* half-Heusler lithium zinc nitride: PBEsol calculated smallest direct gap 0.681 eV; vs expt.: band gap = 1.98 eV (photoacoustic spectroscopy)
* Cu2MgMn3O8 in R-3m: PBE (remark: doubtful: the gap is so narrow that the bands may be inverted) mean electron effective mass 0.82 m_e
* ordered MgS₀.₈₇₅Se₀.₁₂₅ in P3m1, [11̄00] axis strained uniaxially by +1%: PBE energy relative to the unstrained cell 0.397 meV/atom, uniaxial stress, positive in tension 0.550 GPa
* tetragonal calcium titanate in I4/mcm, [110] axis strained uniaxially by -1%: PBE volume 11.4 Å³/atom; vs expt.: unstrained CaTiO3 (I4/mcm): volume = 11.76 Å³/atom (298 K, diffraction)
* Ca₂ZrRuO₆ in P4/mmm: SevenNet-0 (machine-learned potential) lowest optical phonon at the zone centre (negative if imaginary) -189.8 cm⁻¹
* Mg4Zn3O7 in R-3m, R-3m order with 29% unlike pairs: PBE calculated smallest direct gap 2.228 eV
* In₂PBr in P6̄m2: rev-vdW-DF2 formation energy -0.22 eV/atom
* Sc2Ge2Se5 in P-3m1: LDA elastic constant C13 21.58 GPa, elastic constant C33 62.72 GPa, elastic constant C44 15.63 GPa
* ordered In₀.₅Al₀.₅BN₂ in P3m1: PW91 volume 9.5 Å³/atom
* ordered In₀.₂₅Ga₀.₂₅Al₀.₅P in Pm, [010] axis strained uniaxially by +1.5%: PBEsol hole mass (harmonic mean over directions) 0.350 m_e, energy relative to the unstrained cell 1.681 meV/atom, uniaxial stress, positive in tension 1.687 GPa
* demicheleite-(I) (bismuth sulfoiodide), [010] axis strained uniaxially by +3%: r2SCAN+D4 lowest optical phonon at the zone centre (negative if imaginary) 23.32 cm⁻¹, mean electronic relative permittivity 8.409, long-wavelength refractive index (mean over directions) 2.900
* BaSrZrTiO6 in F-43m: MACE-MPA-0 (machine-learned potential) bulk modulus 158 GPa
* ordered Hg₀.₂₅Cd₀.₇₅S₀.₇₅Se₀.₂₅ in P3m1: PBEsol elastic Debye temperature 190.8 K
* Co₄Hf₄Ge₇ in I4/mmm, (001)-plane biaxial strain: +1%: PBE (remark: doubtful: the average over energy may be far from the value at the Fermi level itself, and can even change the other way) density of states within about 0.4 eV of the Fermi level 0.567 states/eV per atom
* CaNb2O6 in P42/mnm, -1.2% biaxial strain in the (001) plane: PW91 mean electron effective mass 1.12 m_e
* anhydrite II (calcium sulfate): PBEsol lowest optical phonon at the zone centre (negative if imaginary) 57.57 cm⁻¹, mean electronic relative permittivity 2.743, long-wavelength refractive index (mean over directions) 1.656; vs expt.: electronic permittivity = 2.5 (anhydrite, polycrystal, optical frequencies), refractive index = 1.57 (anhydrite)
* ordered SnS₁.₈Se₀.₂, isolated sheet, biaxial strain ε_∥ = +2%: PBEsol mean distance to the nearest neighbour 2.593 Å, height between the outermost atoms 3.140 Å, shortest distance from Se to its first shell of neighbours 2.698 Å, longest distance from Se to its first shell of neighbours 2.715 Å
* NaBaHfBiO6 in F-43m: PBEsol density 7.533 g/cm³, mean distance to the nearest neighbour 2.229 Å, lattice constant a 8.280 Å, mean distance from the Hf site to its 6 nearest neighbours 2.048 Å
* H₂PbNi₂As₂O₁₀ in C2/m: PET-OMat-S (machine-learned potential) (remark: not the ground state) bulk modulus 77 GPa
* Ga2AlAs3 in Imm2, -0.8% uniaxial strain along [010]: GLLB-SC hole mass (harmonic mean over directions) 0.153 m_e
* RbKNb2O6 in P4/mmm, +1.6% uniaxial strain along [001]: TPSS mean electron effective mass 0.39 m_e
* ordered Hg₀.₅Zn₀.₅S₀.₅Se₀.₅ in R3m, external pressure of 2 GPa: SCAN (remark: doubtful: so small a gap may close between the k-points) calculated band gap 0.06 eV
* TiNb₂Mo₃N₆ in P3m1: PET-OMAD-S (machine-learned potential) elastic constant C44 231.3 GPa, Poisson's ratio (Hill average) 0.251, longitudinal speed of sound in a polycrystal 8.311 km/s, transverse speed of sound in a polycrystal 4.793 km/s, elastic Debye temperature 735.0 K
* NbMoN2 in Cm, +2% biaxial strain in the (001) plane, other dimensions held: revPBE density of states within about 0.4 eV of the Fermi level 0.397 states/eV per atom
* AlCu in P4/mmm, [110] axis strained uniaxially by -2.25%: PBEsol mean transverse strain 0.829 %
* PbSnF2I2 in P4mm: r2SCAN volume 27.0 Å³/atom
* Ti3InO6 in R3: PBEsol net magnetic moment 0.28 μB/atom
* B2 NiMn, lattice fixed to that of NiGa: r2SCAN net magnetic moment 2.35 μB/atom
* ordered GeSe₀.₅Te₀.₅, isolated sheet, biaxial strain ε_∥ = +2%: r2SCAN electron affinity 3.68 eV
* MnAu₂ in I4/mmm, +2.4% biaxial strain parallel to (001), zero out-of-plane strain: optB86b-vdW density of states within about 0.2 eV of the Fermi level 0.358 states/eV per atom, mean Fermi velocity 7.479 10⁵ m/s, spin polarisation near the Fermi level -11.13 %, largest spin moment on one atom 3.860 μB, energy relative to the unstrained cell 15.34 meV/atom, mean in-plane stress, positive in tension 5.948 GPa; vs expt.: unstrained MnAu2 (CaC2 type, I4/mmm): ordered moment = 3 μB (for Mn)
* Pb₂NI in R3̄m: PBE density of states within about 0.2 eV of the Fermi level 0.153 states/eV per atom, mean Fermi velocity 4.574 10⁵ m/s
* TaWN2 in Cm, -0.8% biaxial strain in the (001) plane: r2SCAN longest distance from Ta to its first shell of neighbours 2.075 Å, strain normal to the (001) plane 0.611 %